1. Zn<sub>2</sub>Ca (P6/mmm, #191), +2% isotropic strain within the (0001) plane: PBE+D3(BJ) density of electronic states g(E) within roughly 0.2 eV on either side of the Fermi level 0.661 states/eV per atom, mean Fermi speed 5.680 10⁵ m/s
2. rock-salt SrTe (Fm-3m), -2.4% uniaxial strain along [001]: rSCAN strain-induced change in total energy 6.222 meV/atom, uniaxial stress (tension positive) -2.219 GPa
3. wurtzite AlN (P63mc), at 6 GPa: r2SCAN+D4 electron effective mass m* 0.32 m0
4. Pb<sub>3</sub>C<sub>2</sub>Ge (Pm, #6): PET-OMat-S (machine-learned potential) minimum optical phonon frequency ω<sub>min</sub> at the Γ point (imaginary modes negative) 30.98 cm⁻¹
5. In<sub>2</sub>SeS, two-dimensional crystal, biaxial in-plane strain ε = +1%: HSE03 (remark: doubtful) ionisation energy 6.6 eV
6. FeAl (Pm-3m), +1.2% biaxial strain in the (001) plane: CHGNet 0.3.0 (machine-learned potential) mean atomic volume 12 Å³/atom [experiment: unstrained FeAl (Pm-3m): volume 12.32 Å³/atom (diffraction)]
7. Ga<sub>2</sub>In<sub>2</sub>N<sub>3</sub>As (Pmm2, #25), +0.5% isotropic strain within the (100) plane: MACE-MPA-0 (machine-learned potential) strain-induced change in total energy 0.411 meV/atom, average in-plane stress (tensile positive) 0.810 GPa
8. ZnHg<sub>2</sub>Te<sub>3</sub> (C2, #5), -2% isotropic strain within the (100) plane: DFT-PBEsol mean atomic volume 28 Å³/atom
9. InTe, two-dimensional crystal, biaxial in-plane strain ε = +1%: MACE-MPA-0 (machine-learned potential) strain-induced change in total energy 1.353 meV/atom, avg. in-plane σ<sub>2D</sub> (tension > 0) 0.504 N/m
10. BiSn<sub>2</sub>Ni<sub>3</sub>Cu (Cm, #8), uniaxial [001] strain of +2%: DFT (LDA) density of electronic states g(E) within roughly 0.2 eV on either side of the Fermi level 0.526 states/eV per atom
11. Co<sub>4</sub>Zr<sub>4</sub>Sb<sub>3</sub>As (P-43m, #215): PET-OMat-S (machine-learned potential) polycrystalline longitudinal elastic wave velocity v<sub>l</sub> 5.547 km s⁻¹, polycrystalline transverse sound velocity 3.210 km s⁻¹, Θ<sub>D</sub> (elastic) 402.1 K
12. Ni<sub>3</sub>Co<sub>5</sub>Fe<sub>2</sub> (P3m1, #156): EAM (force field) (remark: without LO-TO splitting) ω<sub>max</sub>(Γ) 310 cm⁻¹
13. Al<sub>2</sub>Ga<sub>2</sub>P<sub>3</sub>As (R3m, #160): MACE-MPA-0 (machine-learned potential) G<sub>Hill</sub> 42.17 GPa, polycrystalline Young's modulus (Hill) 108.7 GPa, C11 152.1 GPa, C12 58.88 GPa, C13 47.94 GPa, C33 158.2 GPa
14. TiNiLa<sub>2</sub>O<sub>6</sub> (Fm-3m, #225): DFT-r2SCAN (remark: not the ground state) mean atomic volume 12 Å³/atom
15. GeSi<sub>3</sub>O<sub>8</sub> (Immm, #71), +3% equibiaxial strain in (010), other strain components zero: rigid-ion Morse (force field) minimum optical phonon frequency ω<sub>min</sub> at the Γ point (imaginary modes negative) -171.8 cm⁻¹
16. HfSi<sub>3</sub>C<sub>2</sub>Ge<sub>2</sub> (Cm, #8): DFT (LDA) formation energy from the elements 0.0 eV per atom
17. VTaO4 (I41md), +2% biaxial strain in the (001) plane: revTPSS max. atomic spin moment m<sub>s</sub> 1.740 Bohr magnetons
18. Ni<sub>4</sub>FeLa (P-6m2, #187), +1.5% isotropic strain within the (0001) plane: DFT-PBEsol net magnetic moment μ 0.6 μB per atom
19. Nb<sub>2</sub>O<sub>5</sub> (Pbam, #55), +1% [010] uniaxial strain, lateral dimensions fixed: DFT-HSE06 theoretical minimum vertical band gap 4.054 eV [experiment: unstrained Nb2O5 (orthorhombic, Pbam): band gap 3.5 eV]
20. Li<sub>4</sub>NaK<sub>3</sub>S<sub>4</sub> (P-43m, #215): DFT (LDA) mean atomic volume 23 Å³/atom
21. wurtzite HgSe, at the lattice parameters of CdSe: DFT-r2SCAN minimum optical phonon frequency ω<sub>min</sub> at the Γ point (imaginary modes negative) 15.43 cm⁻¹
22. rock-salt YBi (Fm-3m): DFT-PBEsol density of electronic states g(E) within roughly 0.2 eV on either side of the Fermi level 0.154 states/eV per atom, mean Fermi speed 7.412 10⁵ m/s
23. SbGaSeTe<sub>2</sub> (R3m, #160): r2SCAN+D4 density of electronic states g(E) within roughly 0.2 eV on either side of the Fermi level 0.094 states/eV per atom
24. MoHfS<sub>4</sub> (P-6m2, #187): r2SCAN+D3(BJ) (remark: doubtful) density of electronic states g(E) within roughly 0.2 eV on either side of the Fermi level 0.116 states/eV per atom